Computed values

crystal & symmetry & system & expt. & theory & result \\
\hline
Lu₂In₂GaN₅ & R3̄m & - & - & DD-PBE0+SOC & calculated minimum vertical band gap 2.076 eV \\
MgCd₂WO₆ & R3 & - & - & AM05 & calculated minimum vertical band gap 2.567 eV \\
SrAl₂Ge₂O₈ & P3̄ & - & - & PBEsol+D3 & calculated minimum vertical band gap 3.793 eV \\
MgTe (magnesium telluride) & R3m & (0001) plane strained biaxially by -0.5% & unstrained MgTe (F-43m): band gap 3.5 eV (quoted in the Experimental column of Table 1) & HSE06 & calculated minimum vertical band gap 3.305 eV \\
BaSrMgWO₆ & F4̄3m & at 7.5 GPa & - & HSE06 & calculated minimum vertical band gap 4.493 eV \\
SrInS₂Cl & C2/m & - & - & WC & calculated minimum vertical band gap 1.735 eV \\
half-Heusler TaIrGe & - & +2.4% biaxial strain in (110), no Poisson relaxation & - & DD-PBE0 & calculated minimum vertical band gap 1.772 eV \\
Ruddlesden-Popper barium orthostannate & - & [110] axis strained uniaxially by -1% & - & r2SCANh+SOC & calculated minimum vertical band gap 4.609 eV \\
LiNbSO₆ & R3 & - & - & LDA & calculated minimum vertical band gap 2.700 eV \\
1T-tin diselenide & P3̄m1 & +3% biaxial strain in (0001), no Poisson relaxation & unstrained SnSe2 (CdI2 type (C6), P-3m1): smallest direct gap 1.62 eV (direct transition, optical absorption) & evGW0@r2SCAN & calculated minimum vertical band gap 1.417 eV \\
WSTe & R3m & (0001) plane strained biaxially by -1.5% & - & LDA & calculated minimum vertical band gap 1.395 eV \\
AgBiF₄ & I4₁/amd & (001) plane strained biaxially by +1.6% & - & CAM-B3LYP & calculated minimum vertical band gap 8.212 eV; strain energy Es 2.837 meV per atom; ⟨σ∥⟩ (tension positive) 1.826 GPa \\
FrKAg2Te2 & P-3m1 & - & - & r2SCANh & calculated minimum vertical band gap 1.379 eV \\
InGaAl2N4 & I-4 & +3% biaxial strain in the (001) plane, other dimensions held & - & DD-r2SCANH & calculated minimum vertical band gap 3.288 eV \\
BaAgAuF6 & C2 & +6.75% shear strain between [001] and [010] & - & HSE06 & calculated minimum vertical band gap 2.745 eV; strain energy Es -0.225 meV per atom; shearing stress -0.058 GPa \\
K3LuBi2O8 & P-3m1 & - & - & r2SCAN & calculated minimum vertical band gap 1.835 eV \\